{"compound": "Li3Ta3O8", "space_group": "R-3m", "method": "HSE", "computed band gap [eV]": 0.00}
{"compound": "ThZr4Ti2TcSe16", "space_group": "C2/m", "method": "HSE", "computed band gap [eV]": 0.75}
{"compound": "SrAlSi5O2N7", "space_group": "P1", "method": "HSE", "computed band gap [eV]": 4.75}
{"compound": "La6Ac2O10NF", "space_group": "P2/m", "method": "r²SCAN", "computed band gap [eV]": 2.73}
{"compound": "AcNbO4", "space_group": "P2/c", "method": "r²SCAN", "computed band gap [eV]": 3.93}
{"compound": "NbOsSb", "space_group": "Pnma", "method": "HSE", "computed band gap [eV]": 0.00}
{"compound": "zinc aluminum sulfide (ZnAl2S4)", "space_group": "Fd-3m", "experiment": "band gap 3.42 eV (spinel)", "method": "G0W0 with spin-orbit coupling", "computed band gap [eV]": 4.01}
{"compound": "V9S", "space_group": "Cmcm", "method": "r²SCAN", "computed band gap [eV]": 0.00}
{"compound": "Be27PoS26", "space_group": "P3m1", "method": "HSE", "computed band gap [eV]": 3.38}
{"compound": "Sr4ScAlO6Cl2", "space_group": "Pmma", "method": "HSE", "computed band gap [eV]": 5.46}
{"compound": "10H-carborundum", "space_group": "P3m1", "experiment": "SiC (α, P63mc): band gap 3.1 eV (300 K)", "method": "HSE06+D3", "computed band gap [eV]": 3.28}
{"compound": "Ca6Cd2As2S5", "space_group": "R-3m", "method": "an optimally tuned hybrid with spin-orbit coupling", "computed band gap [eV]": 1.77}
{"compound": "Sr2LaAlO5", "space_group": "C2", "method": "r2SCAN0", "computed band gap [eV]": 6.40}
{"compound": "Sc2ZrO5", "space_group": "C2/c", "method": "HSE", "computed band gap [eV]": 5.55}
{"compound": "Li4O(OH)2", "space_group": "I4/mmm", "method": "optB86b-vdW", "computed band gap [eV]": 4.01}
{"compound": "ZnIn2TiO6", "space_group": "R3", "method": "r2SCAN+rVV10", "computed band gap [eV]": 3.08}
{"compound": "NaSc8(NH)(NH2)3F20", "space_group": "Pm", "method": "HSE", "computed band gap [eV]": 4.56}
{"compound": "trisilicon tetranitride (Si3N4)", "space_group": "P6/m", "experiment": "Si3N4 (amorphous): band gap 5.0 eV (298 K)", "method": "HSE", "computed band gap [eV]": 4.44}
{"compound": "CuP15", "space_group": "P2_1/c", "method": "r²SCAN", "computed band gap [eV]": 1.50}
{"compound": "Na2SrTeI2", "space_group": "P4/nmm", "method": "HSE", "computed band gap [eV]": 2.55}
{"compound": "Ti21N23", "space_group": "P4/mmm", "method": "r²SCAN", "computed band gap [eV]": 0.00}
{"compound": "K2Zn3H8", "space_group": "Pc", "method": "DD-r2SCANH with spin-orbit coupling", "computed band gap [eV]": 5.87}
{"compound": "LiCrHfS4", "space_group": "Imma", "method": "HSE", "computed band gap [eV]": 2.16}
{"compound": "LaSi", "space_group": "Cmcm", "experiment": "LaSi (Pnma): band gap 0 eV (metallic, no gap)", "method": "GGA-PBEsol", "computed band gap [eV]": 0.00}
{"compound": "CsVN2", "space_group": "Fd-3m", "method": "HSE", "computed band gap [eV]": 1.26}
{"compound": "Cu12Cd6Sn5MoTe18Se5Br", "space_group": "P1", "method": "HSE", "computed band gap [eV]": 0.45}
{"compound": "Cs4Mg3As2S2", "space_group": "Cccm", "method": "HSE06+D3", "computed band gap [eV]": 1.59}
{"compound": "CaZr(PO4)2", "space_group": "Pnma", "method": "HSE", "computed band gap [eV]": 6.30}
{"compound": "alpha-BaZn2As2", "experiment": "BaZn2As2 (tetragonal ThCr2Si2-type (beta), I4/mmm): band gap 0.23 eV (ceramic, four-probe dc conductivity)", "method": "HSE", "computed band gap [eV]": 0.73}
{"compound": "FeSbSe", "space_group": "P2_1/c", "method": "HSE", "computed band gap [eV]": 1.18}
{"compound": "CeCo4B4-type YRh4B4", "experiment": "band gap 0 eV (CeCo4B4 type, a metal, no gap)", "method": "r²SCAN", "computed band gap [eV]": 0.00}
{"compound": "CdGa2SiAs4", "space_group": "I-42m", "method": "r2SCAN+rVV10", "computed band gap [eV]": 0.86}